Compound & Space group & Case & Functional & Remark & Result & measured \\
\hline
MgCd2Zn2O5 & Cm & - & GGA-PBEsol & - & atomic volume 13 Å³ per atom & - \\
rhombohedral bismuth & - & ε_[11$\bar{2}$0] = +1.5%, uniaxial & WC & doubtful: the k-mesh, or the interpolation on it, may be too coarse & N(E) within ~0.2 eV of E$_F$ 0.123 states/eV per atom & - \\
Cd$_3$HgS$_2$Te$_2$ & Pm & - & GGA-PBEsol & - & formation enthalpy -0.4 eV atom⁻¹ & - \\
C$_3$H$_5$N$_3$O$_8$ & Cmc2$_1$ & (001) biaxial strain, ε = -1.5% & HSE06+D3(BJ) & doubtful & hole effective mass (harmonic mean over directions) 3.891 m_0 & - \\
KAgO$_2$ & Pmmm & (001) biaxial strain, ε = -1% & HSE & - & effective mass of electrons 0.72 m_0 & - \\
Ni$_2$CuAl$_4$ & R$\bar{3}$m & - & SCAN & - & calculated band-gap energy 0.0 eV & - \\
Pb6MoW3O18 & R3 & on the lattice of Ba6MoW3O18 & r²SCAN & - & hole effective mass (harmonic mean over directions) 1.056 m_0 & - \\
Ta$_6$PtAl$_2$ & P$\bar{6}$2m & - & r²SCAN & - & density ρ 14.06 g/cm3; avg. NN distance r$_{NN}$ 2.685 Å; a 7.289 Å; lattice constant c 3.426 Å; average distance from the Ta site to its first coordination shell 3.003 Å & - \\
Fe & Fm-3m & +0.5% uniaxial strain along [111] & PBEsol+SOC & doubtful & largest single-site spin moment (m$_{max}$) 0.422 Bohr magnetons & unstrained Fe (γ (fcc), Fm-3m): ordered moment 0.7 μB (for Fe, approximate, metastable γ-Fe at low temperature) \\
In$_3$NP$_2$ & P3m1 & (0001) biaxial strain, ε = -0.8% & r²SCAN & - & a 3.933 Å; lattice constant c 9.822 Å; density ρ 5.306 g/cm3; avg. NN distance r$_{NN}$ 2.355 Å; shortest In–X distance (X in the first shell) 2.172 Å; first-shell In bond distance (max.) 2.545 Å & - \\
wurtzite cadmium sulfide & P6$_3$mc & (10$\bar{1}$0) biaxial strain, ε = +1% & GGA-PBEsol & - & calculated band-gap energy 1.0 eV & unstrained CdS (P63mc): band gap 2.45 eV (298 K) \\
CsAsCl6 & F-43m & - & HSE & doubtful & hole effective mass (harmonic mean over directions) 3.131 m_0 & - \\
W$_5$Mo$_7$ & P2/m & - & r²SCAN & - & atomic volume 16 Å³ per atom & - \\
Cd$_2$Hg$_3$S$_2$Te$_3$ & Imm2 & under an applied pressure of 1.5 GPa & LDA & - & N(E) within ~0.2 eV of E$_F$ 0.375 states/eV per atom & - \\
Cs4BeAsP & R3m & - & HSE & - & atomic volume 42 Å³ per atom & - \\
LaHf5N4 & C2/m & - & r²SCAN & - & N(E) within ~0.2 eV of E$_F$ 0.376 states/eV per atom & - \\
BaAg$_2$ & P6/mmm & - & SG4 & without LO-TO splitting & highest Γ-point phonon frequency 133 cm-1 & - \\
H$_4$Hg$_2$P$_2$BrCl & Pmm2 & - & r2SCAN+D3(BJ) & - & formation enthalpy -0.3 eV atom⁻¹ & - \\
Bi$_2$GeO$_5$ & Cmc2$_1$ & -3.6% strain along the [010] axis, no transverse cell relaxation & r²SCAN & doubtful & hole effective mass (harmonic mean over directions) 1.497 m_0 & - \\
PbGe$_8$Si$_3$ & P3m1 & - & MACE-MPA-0 (machine-learned potential) & - & lowest optical-branch frequency at the BZ center (negative for an imaginary mode) 33.31 cm-1 & - \\
MgIrAgIn & P4$_2$/mmc & - & GGA-PBEsol & doubtful & energy relative to the ordered F$\bar{4}$3m structure 9.212 meV atom⁻¹ & - \\
BaAu$_2$F$_{12}$ & P$\bar{4}$m2 & - & r2SCAN+D3(BJ) & - & formation enthalpy -1.7 eV atom⁻¹ & - \\
potassium nickel trichloride & Pm$\bar{3}$m & - & HSE & not the ground state; doubtful & atomic volume 21 Å³ per atom & KNiCl3 (P63cm): volume 23.80 Å³/atom (diffraction) \\
MgMn$_2$SnO$_6$ & R3 & - & r²SCAN & doubtful: the gap is so narrow that the bands may be inverted & hole effective mass (harmonic mean over directions) 0.580 m_0 & - \\